Computed values

WC predicts that Mg2CuO3 (magnesium copper oxide) (Immm, orthorhombic) (+1.6% uniaxial strain along [010]) has a theoretical band gap Eg of 0.00 eV. rVV10 predicts that W4SeTe7 (P3m1) has a theoretical band gap Eg of 0.50 eV. GW (G₀W₀@PBE) gives alpha-potassium hydrogen difluoride (I4/mcm, tetragonal) (+1.5% uniaxial strain along [100]) a theoretical band gap Eg of 10.97 eV. HSE06@PBE predicts that GaAl2PAs2 (P3m1, trigonal) has a theoretical band gap Eg of 1.89 eV. DFT (PBEsol) gives YScMn2O6 (yttrium scandium manganese oxide) (P-3m1, trigonal) (remark: not the ground state) a theoretical band gap Eg of 0.00 eV. DFT (PBEsol) predicts that InGaAlN3 (P3m1) (+1.2% uniaxial strain along [0001]) has a theoretical band gap Eg of 0.41 eV. DFT-LDA gives Ga3AlN2P2 (Cm, monoclinic) a theoretical band gap Eg of 0.00 eV. In experiments on Mg0.5Zn0.5O (alloy), the band gap is 4.5 eV (film). WC predicts that ordered Mg0.5Zn0.5O (Pmn2_1, orthorhombic) has a theoretical band gap Eg of 1.91 eV. SCAN gives intermetallic Sc4Mn7Al (P-3m1, trigonal) (-1% uniaxial strain along [11-20]) a theoretical band gap Eg of 0.00 eV. DFT (r2SCAN) predicts that CuZn2ScSe4 (copper zinc scandium selenide) (I-42m, tetragonal) has a theoretical band gap Eg of 1.58 eV. DFT (r2SCAN) gives CaF2-type cobalt disilicide (-1.5% biaxial strain in the (111) plane, other dimensions held) a theoretical band gap Eg of 0.00 eV. DFT (r2SCAN) gives Na2PbO2 (sodium plumbite) (P2_12_12_1, orthorhombic) a theoretical band gap Eg of 2.70 eV. As measured, SiC (P63mc) has a band gap of 3.26 eV (4H, indirect). PBEsol0 gives 4H-silicon carbide a theoretical band gap Eg of 3.86 eV. Measurements on WSSe (P3m1) find an optical gap of 1.84 eV (film, 1 layer, photoluminescence band centre). B3LYP predicts that WSSe (P-3m1, trigonal) (-1.5% uniaxial strain along [11-20]) has a theoretical band gap Eg of 1.72 eV. DFT-LDA predicts that MnVNP (Cc, monoclinic) (+1.6% biaxial strain in the (001) plane) has a theoretical band gap Eg of 0.00 eV. DFT (r2SCAN) predicts that Sn2SSe (P4/mmm) (+1.6% uniaxial strain along [100]) has a theoretical band gap Eg of 0.00 eV.